The (010) surface of monoclinic HfO2 in P21/c (10.3 Å film) was studied in revPBE, where its ionization potential equals 3.41 eV.
Within PET-MAD-S 1.6+D3(BJ) (machine-learned potential), the (1 1 0) face of 3C-SiC in F-43m (slab thickness 15.4 Å, H-passivated) is found to have a surface energy relative to the bulk and H2 molecules of 0.285 J/m².
The (1 0 0) face of In3PAsSb in Imm2 (4.4 Å slab) was studied in PBE, where its ionization potential equals 4.76 eV.
Within LDA, a neutral vacant Li site (Va_Li) in Li4PH in C2/c (24-atom simulation cell) (remark: doubtful) is found to have a net spin moment of the cell of 0.496 μB and a largest spin moment on one atom of 0.091 μB.
Pb3SiGe2Cl18 in R32 was studied in PBE+D3(BJ), where its volume equals 30.1 Å³/atom.
β-Nb3Br8 was studied in HSE06, where its computed smallest direct gap equals 0.165 eV. When Nb3Br8 (R-3m) is measured, the optical gap is 0.37 eV (layer-dimerized low-temperature phase, single crystal, FTIR transmission spectroscopy).
Within r2SCAN+D3(BJ), a two-dimensional (2D) nanosheet of SnGeS2Se2 in Pm (2-layer stack) is found to have a cleavage energy of 0.32 J/m2.
The (001) surface of LiF in Fm-3m (17.6 Å film) was studied in PBE+D3(BJ), where its surface energy equals 0.68 J/m2. When LiF (Fm-3m) is measured, the surface energy is 0.34 J/m² (experimental).
A (10-10) thin film of TaMoN2 (thickness ≈ 7 Å, As substituted for the outermost N) was studied in PW91, where its work function equals 4.87 eV.
A two-dimensional (2D) nanosheet of HfSnS2Te2 was studied in PW91, where its computed band gap equals 0.00 eV.
The (11-20) face of Sn2Si3C4Ge in P3m1 (5.2 Å slab) was studied in LDA, where its work function equals 4.83 eV.
Within TPSS, AlIn in P4/mmm (remark: doubtful: the cell and its end members may not have kept one structure) is found to have an energy of mixing from Al and In in the Fm-3m structure of 180.3 meV/atom.
Within LDA, a two-dimensional (2D) nanosheet of CdI2 in R3m (1L) is found to have an ionization potential of 6.47 eV.
Within HSE06, Ag6BiSbSe6 in R3 is found to have a computed band gap of 1.42 eV.
Ge5Si2C in P3m1 was studied in LDA (remark: doubtful: it includes the strain energy of another functional's geometry), where its formation energy equals 0.36 eV/atom.
The (1 0 0) face of ZrCuSiP in P4/nmm (3.6 Å slab) was studied in PET-MAD-S 1.6 (machine-learned potential), where its surface energy equals 1.55 J/m2.
Within HSE06@PBE, the (11-20) face of wurtzite ZnS in P6_3mc (7.6 Å slab) is found to have a computed smallest direct gap of 3.928 eV. Experimentally, bulk ZnS (2H, P63mc) has a band gap of 3.91 eV (2 K, gap at Gamma).
A sheet of Si3C5 in Cm (1 layer) was studied in rev-vdW-DF2, where its cleavage energy equals 0.44 J/m2.
Within PBE, a two-dimensional (2D) nanosheet of WMoO6 in Pmn2_1 (1L) (remark: doubtful: it includes the strain energy of another functional's geometry) is found to have a formation energy of -2.02 eV/atom.
Within HSE06@PBE, the (1 0 0) face of In2TeS in Pmn2_1 (8.4 Å slab) is found to have a computed band gap of 1.42 eV.
PtAu2Cu9 in P-3m1 was studied in PET-MAD-S 1.6 (machine-learned potential), where its bulk modulus equals 138 GPa.
The (1 0 0) face of Na2TeO3 in Pma2 (21.2 Å slab) was studied in HSE06@PBE, where its computed band gap equals 3.70 eV.
Within PET-OMAD-S (machine-learned potential), MgBe2P2 in P-3m1 is found to have a volume of 14.1 Å³/atom.
A neutral Si vacancy (site 8 of 8) in Si4C in Cm (30-atom cell, Si-rich) was studied in PBEsol, where its formation energy equals 0.91 eV.